Calculated properties

Ti7VO8(SO4)8 in P1 by r2SCAN meta-GGA => energy of formation -2.2 eV/atom
Y17Zr6WO36 in P1 by r2SCAN meta-GGA => energy of formation -3.6 eV/atom
wolframite-type MgWO4 in P2/c by HSE06 hybrid DFT => energy of formation -2.5 eV/atom; vs observed: formation enthalpy -1535 kJ/mol, or -2.652 eV/atom (monoclinic, 298 K)
CuGa7Si8O28 in P1 by r2SCAN meta-GGA => energy of formation -2.5 eV/atom
La2Sb in I4/mmm by r²SCAN+rVV10 => energy of formation -1.1 eV/atom; vs observed: formation enthalpy -293.8 kJ/mol (300 K, direct-reaction isoperibol calorimetry)
Ag7BiCr8Zr8S32 in Fmm2 by r2SCAN meta-GGA => energy of formation -1.2 eV/atom
Ti2Nb3Mo4 in P-3m1 by r2SCAN meta-GGA => energy of formation -0.1 eV/atom
ScRh4Si2 in P42/mnm by r2SCAN meta-GGA => energy of formation -0.9 eV/atom
Cu2ZnGeTe2S2 in C2 by r²SCAN+rVV10 => energy of formation -0.3 eV/atom
BaBiBS4 in C2/m by r²SCAN+rVV10 => energy of formation -1.1 eV/atom
Sr3Sn2O7 in Cmcm by r2SCAN meta-GGA => energy of formation -2.6 eV/atom
Hg12Cd11VO24 in C2/m by r²SCANh => energy of formation -0.9 eV/atom
KPb2(CO3)2F in P63/mmc by r²SCAN+rVV10 => energy of formation -1.8 eV/atom
Ag3In(PO4)2 in C2/m by r2SCAN meta-GGA => energy of formation -1.7 eV/atom
Mn7GaN in P4mm by r2SCAN meta-GGA => energy of formation -0.2 eV/atom
SnSb2Te3 in P3m1 by r²SCAN+rVV10 => energy of formation -0.2 eV/atom